- 2H-aluminum nitride: hybrid DFT (HSE06) calculated band gap Eg 5.38 eV; vs measured: band gap 6.0 eV (direct)
- NaLiSn₄As₄ in P2/m, -0.8% equibiaxial strain in (001): DFT (r2SCAN) density of electronic states g(E) within roughly 0.2 eV on either side of the Fermi level 0.257 states/eV per atom, strain energy per atom 1.197 meV atom⁻¹, mean in-plane stress (negative in compression) -1.001 GPa
- KLaSi₄ in Pmmm, +2% equibiaxial strain in (100): MACE-MPA-0 (machine-learned potential) average volume per atom 23.0 Å^3/atom
- L12 MnPt₃ in Pm-3m, FM state: DFT (PBE) calculated band gap Eg 0.00 eV
- Zr₂Pt₂SSe₇ in P3m1: PBE+D3(BJ) density of electronic states g(E) within roughly 0.4 eV on either side of the Fermi level 0.191 states/eV per atom
- AgCrO2 in R-3m, on the lattice of NaCrO2: DFT (PBEsol) largest on-site spin moment 2.817 μ_B
- FeBr3 in R-3: vdW-DF2 (remark: not the ground state) largest on-site spin moment 3.719 μ_B; vs measured: ordered moment 4.9 μB (single crystal, for Fe, 4.8 K, single-crystal neutron diffraction)
- stishovite (silicon dioxide): GW (G₀W₀@PBE) calculated min. direct gap 7.936 eV; vs measured: optical gap 8.75 eV (single crystal, 290 K, optical absorption threshold)
- Zr2SeTe3 in P3m1, +4.5% shear strain between [11-20] and [0001]: DFT (PBE) density of electronic states g(E) within roughly 0.2 eV on either side of the Fermi level 0.297 states/eV per atom
- MgZn₂O₃ in Cm, -1.2% equibiaxial strain in (100): DFT (PBEsol) a 11.92 angstrom, b-axis length 3.222 angstrom, cell parameter along the c axis 7.561 angstrom, D_calc 4.789 g/cm3, mean NN distance 1.962 angstrom, minimum first-shell distance around Zn 1.960 angstrom
- Ge2SiC in P-4m2, -2% biaxial strain in the (100) plane: PET-MAD-S 1.6 (machine-learned potential) strain energy per atom 9.953 meV atom⁻¹, mean in-plane stress (negative in compression) -4.958 GPa
- MgO in F-43m: DFT (PBEsol) E_f -2.64 eV/atom; vs measured: MgO (periclase): formation enthalpy -143.81 kcal/mol (single crystal, 298.15 K, macrocrystal)
- Ge₂Si₃C₃Sn₂ in P3m1: rev-vdW-DF2 density of electronic states g(E) within roughly 0.2 eV on either side of the Fermi level 0.151 states/eV per atom
- Au in Fm-3m: DFT (PBEsol) average volume per atom 17.0 Å^3/atom; vs measured: volume 16.88 Å³/atom (293 K, diffraction)
- CrTeO₆ in P4/mbm: DFT (r2SCAN) D_calc 4.727 g/cm3, mean NN distance 1.838 angstrom, a 5.119 angstrom, cell parameter along the c axis 7.389 angstrom, Te-site bond length averaged over the 6 nearest neighbours 1.887 angstrom
- CoAg in P2/m: DFT-LDA density of electronic states g(E) within roughly 0.2 eV on either side of the Fermi level 1.168 states/eV per atom, near-EF spin polarization -72.91 %, largest on-site spin moment 1.663 μ_B
- MgInAlO4 in R3m, at 1.5 GPa: DFT (PBE) static dielectric constant ε0 9.1
- WMo₂S₆, nanosheet, isotropic in-plane strain of +3.6%: DFT (PBE) ionization potential 5.66 eV
- CdZnTe₂ in P-4m2, -1% equibiaxial strain in (001): DFT (PBE) (remark: doubtful) static dielectric constant ε0 12.5
- PbSnBr4 in R-3m: hybrid DFT (HSE06) calculated min. direct gap 3.019 eV
- GaAlN₂ in Cm, -2.4% equibiaxial strain in (100): DFT (PBE) largest N–ligand distance in the first coordination shell 1.962 angstrom, perpendicular strain ε⊥ along the (100) normal 1.158 %
- Bi₂Se in P-3m1, ε = +3.6% along [11-20], all other strain components zero: PBE+D3 applied uniaxial stress (σ > 0 for tension) 1.683 GPa
- CoNiAl₂ in P4/mmm, pressurized to 12 GPa: MACE-MPA-0 (machine-learned potential) (remark: without LO-TO splitting) highest-frequency Γ mode without LO–TO splitting 426 cm^-1
- cubic cesium lead tribromide in Pm-3m: DFT (PBEsol) average volume per atom 40.7 Å^3/atom; vs measured: volume 40.45 Å³/atom (diffraction)